Q: What does PBE+D3(BJ) give for MgGeN2 (P3m1) (+1% biaxial strain in the (0001) plane) (remark: doubtful: the gap is so narrow that the bands may be crossed or inverted)?
A: The calculated smallest direct gap is 0.057 eV.
As measured, MgGeN2 (Pna21) has a band gap of 4.28 eV (film, optical transmittance).

Q: What does PBEsol give for tetragonal Cs3BrI2 (P4/mmm, no. 123) (+1% (001) biaxial strain)?
A: The mean electron mass is 0.28 m_e.

Q: What does rigid-ion Morse (force field) give for tetragonal Zr2SnSiO8 (I-4m2, no. 119) (-1% (001) biaxial strain)?
A: The volume is 12 Å³/atom.

Q: What does PBEsol give for cubic KBiHfTiO6 (F-43m, no. 216)?
A: The energy of formation is -2.6 eV/atom.

Task: estimate the PBEsol result for monoclinic HfCu3O4 (P2/m, no. 10) (at 1.5 GPa).
Answer: density of states within about 0.2 eV of the Fermi level 0.416 states/eV per atom, spin polarisation near the Fermi level -58.68 % and largest spin moment on one atom 0.482 μB

Task: estimate the r2SCAN result for rhombohedral InGa3AlP5 (R3m, no. 160) (+0.75% (0001) biaxial strain) (remark: without LO-TO splitting).
Answer: top optical phonon 455 cm-1

Task: estimate the GW (G0W0@PBE) result for zinc-blende beryllium sulfide (F-43m, no. 216) (under uniaxial strain of -1.5% in the [001] direction).
Answer: calculated band gap 4.4 eV
Experimentally, unstrained BeS (F-43m) has a band gap of 5.5 eV.

Task: estimate the PBEsol result for cubic HfSi5N8 (F-43m, no. 216) (remark: without LO-TO splitting).
Answer: top optical phonon 1063 cm-1